First-principles data

Compound & Symmetry & Case & experiment & Functional & Result \\
\hline
hexagonal InTe(10-12) slab & P63/mmc & - & - & r2SCAN+rVV10 & surface energy 0.4 J/m² \\
tetragonal MgAl2Te4 & I-42m & - & - & HSE & calculated band gap 2.3 eV \\
monoclinic Cs4MgZn5Te8 & C2 & - & - & r2SCAN with the gap of HSE06, with independent particles & film's extinction coefficient k at 248 nm 1.64; film's refractive index n at 248 nm 2.75 \\
orthorhombic ZnIn4ON4(110) slab & Cmc21 & - & - & r2SCAN+rVV10 & surface energy 1.5 J/m² \\
monoclinic MgWO4 & C2/m & - & MgWO4 (P2/c): volume 10.98 Å³/atom (diffraction) & r2SCANh & volume 13 Å³ per atom \\
TaMo3 & P4/mmm & spin-orbit: if heavy & - & the bands' velocities (r2SCAN, with PBEsol's spin-orbit correction) & plasma energy in r2SCAN, with any correction for spin-orbit coupling 7.03 eV \\
trigonal KSrCu2Sb2 & P-3m1 & - & - & r2SCAN+rVV10 & volume 27 Å³ per atom \\
orthorhombic NiGaAlO4 & Imma & - & - & r2SCAN+U+rVV10 & volume 10 Å³ per atom \\
tetragonal VFe6Co & I4/mmm & - & - & GGA-PBEsol & phonon-limited resistivity at 300 K along the best direction 14.47 μΩ cm; mean spin polarisation of a current that phonons alone scatter 12 %; size of the mean spin polarisation of a current that phonons alone scatter 12 %; largest spin polarisation along any direction of a current that phonons alone scatter 24 % \\
tetragonal SrLaO2 & I41/amd & - & - & r2SCAN, for the best-conducting or the mean polarisation & energy of the lowest plasmon for the best-conducting or the mean polarisation 2.27 eV \\
α-Co2Si & - & - & density 7.46 g/cm³ (X-ray) & r²SCAN & density 7.74 g/cm³; energy above competing phases 4 meV/atom; cohesive energy 5.02 eV/atom; states at Fermi level 0.47 per eV per atom \\
tetragonal Sr8Ni7H24 & I4/mmm & - & - & r²SCAN & contrast of the reflectance between polarisations at 555 nm 0 points \\